Computed values

Within DFT (PBEsol), AlB2P2As (I-4m2) (+1% uniaxial strain along [001]) is found to have an atomic volume of 15 Å³/atom.
Within DFT (r2SCAN), B2 TiOs (Pm-3m) is found to have an atomic volume of 15 Å³/atom. Experiment gives TiOs (Pm-3m) a volume of 14.61 Å³/atom (diffraction).
Within PET-MAD-S 1.6 (machine-learned potential), BaAlSiH (P3m1) (-2.4% uniaxial strain along [0001]) is found to have an atomic volume of 21 Å³/atom.
tetragonal niobium tantalum vanadium carbide NbTa₂VC₄ (P4/mmm) was studied in MACE-MPA-0 (machine-learned potential), where its atomic volume equals 11 Å³/atom.
Within vdW-DF-cx, 3C-SiC is found to have an atomic volume of 11 Å³/atom. Experiment gives it a volume of 10.35 Å³/atom (diffraction).
Within PET-OMAD-S (machine-learned potential), antifluorite Na2S (Fm-3m) (+1% biaxial strain in the (001) plane) is found to have an atomic volume of 23 Å³/atom. In the lab, unstrained Na2S (Fm-3m) shows a volume of 23.39 Å³/atom (diffraction).
Within DFT (LDA), trigonal calcium zinc antimonide CaZn₂Sb₂ (P3̄m1) (-1% equibiaxial strain in (0001)) is found to have an atomic volume of 24 Å³/atom. Experimentally, unstrained CaZn2Sb2 (P-3m1) has a volume of 25.50 Å³/atom (diffraction).
AlB2-type ScB₂ (P6/mmm) (20 GPa) was studied in DFT (LDA), where its atomic volume equals 9 Å³/atom. As measured, ScB2 (P6/mmm) at ambient pressure has a volume of 10.08 Å³/atom (diffraction).
Within DFT (PBEsol), W7Mo (Pm-3) is found to have an atomic volume of 16 Å³/atom.
Within DFT (PBE), rock-salt AgBr (6 GPa) is found to have an atomic volume of 22 Å³/atom. In experiments on AgBr (Fm-3m) at ambient pressure, the volume is 24.04 Å³/atom (diffraction).
Within DFT (r2SCAN), rhombohedral intermetallic W₃Nb₂ (R3̄m) is found to have an atomic volume of 17 Å³/atom.
Pt (Fm-3m) (+2.4% biaxial strain in the (001) plane) was studied in EAM (force field), where its atomic volume equals 15 Å³/atom. In the lab, unstrained Pt (Fm-3m) shows a volume of 15.08 Å³/atom (diffraction).
cubic Cs₂AgBiCl₆ (2 GPa) was studied in DFT (PBEsol), where its atomic volume equals 29 Å³/atom. In experiments on Cs2AgBiCl6 (Fm-3m) at ambient pressure, the volume is 31.43 Å³/atom (293 K, diffraction).
rock-salt LiI was studied in TPSS, where its atomic volume equals 26 Å³/atom. When it is measured, the volume is 27.00 Å³/atom (diffraction).
SnSi3 (P3m1) was studied in DFT (LDA), where its atomic volume equals 23 Å³/atom.
rhombohedral NaNCO (R3m) (+1.5% equibiaxial strain in (0001)) was studied in DFT (r2SCAN), where its atomic volume equals 14 Å³/atom. As measured, unstrained NaNCO (R3m) has a volume of 13.93 Å³/atom (diffraction).